First-principles data

Zn8S5Se3 [Pmm2], Li substituting for Zn (site 4 of 5), 1 in 16 by HSE06 hybrid DFT → calculated largest gap near EF 2.896 eV, calculated energy gap between occupied and unoccupied states 0.000 eV
beryllium zinc selenide (Be3ZnSe4) [P-43m, #215], Cu substituting for Zn, 1 in 8 by DFT-LDA → calculated largest gap near EF 2.582 eV, calculated energy gap between occupied and unoccupied states 0.000 eV
potassium chromium oxide (KCrO2) [C2/m, #12], Sn substituting for Cr, 1 in 8 by r2SCAN meta-GGA → calculated largest gap near EF 1.969 eV, calculated energy gap between occupied and unoccupied states 0.382 eV
Cd3PbSe3Te [Pmm2, #25], I substituting for Te, 1 in 4 by HSE06 hybrid DFT → calculated largest gap near EF 1.887 eV, calculated energy gap between occupied and unoccupied states 0.000 eV
Al2S2Se [I41md, #109], neutral antisite S on the Se sublattice, 40-atom cell by MS2 → calculated largest gap near EF 3.403 eV, calculated energy gap between occupied and unoccupied states 3.403 eV
calcium tungsten oxide (CaWO4) [P2/c, #13], Sr substituting for Ca, 1 in 4 by r²SCAN+D3(BJ)-ATM → calculated largest gap near EF 3.814 eV, calculated energy gap between occupied and unoccupied states 3.814 eV
strontium gallium nitride (Sr3Ga3N5) [P-1, #2] by HSE12 → calculated largest gap near EF 2.965 eV, calculated energy gap between occupied and unoccupied states 2.965 eV
indium gallium aluminum nitride (InGa3Al2N6) [P2, #3], neutral antisite In on the Ga sublattice (site 1 of 2), 24-atom cell by r2SCAN meta-GGA → calculated largest gap near EF 2.095 eV, calculated energy gap between occupied and unoccupied states 2.095 eV
Ca6Ge2O [P21/c] by PBE0-1/3 → calculated largest gap near EF 1.928 eV, calculated energy gap between occupied and unoccupied states 1.928 eV
potassium sodium iridium chloride (K2NaIrCl6) [I4/m, #87], neutral H interstitial, 30-atom cell by HSE06 hybrid DFT (remark: doubtful) → calculated largest gap near EF 1.946 eV
indium gallium nitride (In6GaN7) [R-3, #148] by HSE06 hybrid DFT → calculated largest gap near EF 1.214 eV, calculated energy gap between occupied and unoccupied states 1.214 eV
scandium aluminum nitride (ScAlN2) [P4mm, #99], neutral Al vacancy (site 2 of 3), 48-atom cell by PBE0 (remark: doubtful: the moment doesn't fit the electron count, so bands are partly filled on this k-mesh) → calculated largest gap near EF 0.434 eV, calculated energy gap between occupied and unoccupied states 0.000 eV, total spin moment per cell 2 μB, largest single-site spin moment (m_max) 0.504 μB
Ba3SSe2 [P-3m1], N substituting for S, 1 in 4 by DD-PBE0 → calculated largest gap near EF 2.280 eV, calculated energy gap between occupied and unoccupied states 2.280 eV, total spin moment per cell 1 μB, largest single-site spin moment (m_max) 0.571 μB
NbOI3 [C2] by r2SCAN meta-GGA → calculated largest gap near EF 0.995 eV, calculated energy gap between occupied and unoccupied states 0.995 eV
rhombohedral perovskite KNbO3 by r²SCAN+rVV10 → calculated largest gap near EF 2.634 eV, calculated energy gap between occupied and unoccupied states 2.634 eV
indium gallium aluminum phosphide (In3GaAl2P6) [Cm, #8], neutral antisite P on the Al sublattice (site 2 of 2), 36-atom cell by r²SCAN+D3(BJ)-ATM → calculated largest gap near EF 0.638 eV, calculated energy gap between occupied and unoccupied states 0.349 eV
lithium niobium oxide (LiNbO3) [Pm, #6], F substituting for O (2-fold site), 1 in 18 by r²SCANh → calculated largest gap near EF 2.998 eV, calculated energy gap between occupied and unoccupied states 0.000 eV; vs measured: undoped LiNbO3 (R3c): band gap 3.95 eV (optical absorption)
Cd3Mg2S4Se [R3m, #160] by DFT-LDA → calculated largest gap near EF 0.964 eV, calculated energy gap between occupied and unoccupied states 0.964 eV
Al2NP [P3m1, #156], O substituting for P (site 2 of 2), 1 in 8 by HSE06 hybrid DFT → calculated largest gap near EF 0.405 eV, calculated energy gap between occupied and unoccupied states 0.000 eV
sodium strontium copper fluoride (NaSrCuF6) [P312, #149], neutral F vacancy, 27-atom cell by DD-r²SCANH (remark: doubtful) → calculated largest gap near EF 6.053 eV
tin sulfide (SnS2) [I-42d, #122] by LAK → calculated largest gap near EF 2.645 eV, calculated energy gap between occupied and unoccupied states 2.645 eV; vs measured: SnS2 (CdI2 type, berndtite, P-3m1): band gap 2.2 eV
F2O6P2Sn [P-3, #147], Ge substituting for P, 1 in 6 by HSE06+D3(BJ) → calculated largest gap near EF 5.198 eV, calculated energy gap between occupied and unoccupied states 0.643 eV, total spin moment per cell 1 μB, largest single-site spin moment (m_max) 0.268 μB
BPSi2 [I-42d, #122], Ga substituting for B, 1 in 10 by HSEsol → calculated largest gap near EF 0.857 eV, calculated energy gap between occupied and unoccupied states 0.857 eV
FeSi-type RuSi, Os substituting for Ru, 1 in 16 by HSE06 hybrid DFT → calculated largest gap near EF 0.741 eV, calculated energy gap between occupied and unoccupied states 0.741 eV; vs measured: undoped RuSi (P213): band gap 0.26 eV (electrical transport)